Pb3SnSeSTe2 (Cm), 1 + 1 superlattice by DFT (PBEsol) (remark: doubtful: the gap is so narrow that the bands may be inverted) -> average electron effective mass 0.13 m_e
CaCu2O3 (Pmmn, no. 59) by r2SCAN meta-GGA -> a-axis lattice constant 4.055 Å, c-axis length 3.522 Å, density 4.898 g cm⁻³, average nearest-neighbor distance ⟨dNN⟩ 1.930 Å, mean bond length at the Ca site for 6-fold coordination 2.379 Å; vs experiment: a = 9.946, b = 4.079, c = 3.46 Å (on the paper's own axes)
cubic TiS2 by DFT (PBEsol) -> volume per atom 18.6 Å³/atom; vs experiment: TiS2 (C2/m): volume = 39.12 Å³/atom (diffraction)
Ca2Mn2SbAsH2 (P4mm), 1 + 1 superlattice by r2SCAN meta-GGA (remark: not the ground state) -> theoretical energy gap 0.00 eV
Sc3BiSe2 (Immm) by DFT (PBEsol) -> theoretical energy gap 0.00 eV
Sr3Ca3Sn2O (P3m1, no. 156), superlattice with 1/1 periodicity by DFT (PBEsol) -> Debye temperature derived from elastic moduli 252.1 K
cubic BaZrO3 by MACE-MPA-0 (machine-learned potential) -> volume per atom 15.4 Å³/atom; vs experiment: volume = 14.73 Å³/atom (diffraction)
CuHg2BSe2S2 (C2), 1 + 1 superlattice by r2SCAN meta-GGA -> median optical transition energy 2.936 eV
TiNbC (P-3m1, no. 164), superlattice with 4/4 periodicity by r2SCAN meta-GGA -> density 6.167 g cm⁻³, average nearest-neighbor distance ⟨dNN⟩ 2.154 Å, a-axis lattice constant 3.099 Å, c-axis length 19.79 Å, mean bond length at the Ti site for 3-fold coordination 2.129 Å, mean bond length at the Nb site for 3-fold coordination 2.188 Å
chalcopyrite ZnSiAs2 by DFT (PBEsol) -> volume per atom 21.4 Å³/atom
UCo2Ni2Sn (Imm2, no. 44), superlattice with 1/1 periodicity by DFT (PBEsol) -> volume per atom 13.6 Å³/atom
ordered Ta0.5Nb0.5Co2 (F-43m, no. 216), superlattice with 1/1 periodicity by TM -> theoretical energy gap 0.00 eV
Ga2PSb (C2/m) by DFT-LDA -> theoretical energy gap 0.00 eV
Fr2PtH2 (I4/mmm, no. 139) by HSE06 hybrid DFT -> heat of formation -0.30 eV/atom
Zr4Mn3Rh (P4/mmm, no. 123) by PET-OMat-S (machine-learned potential) -> volume per atom 16.6 Å³/atom
Cs2MnCdBr6 (P-3m1), 1 + 1 superlattice by r2SCAN+rVV10 -> heat of formation -1.75 eV/atom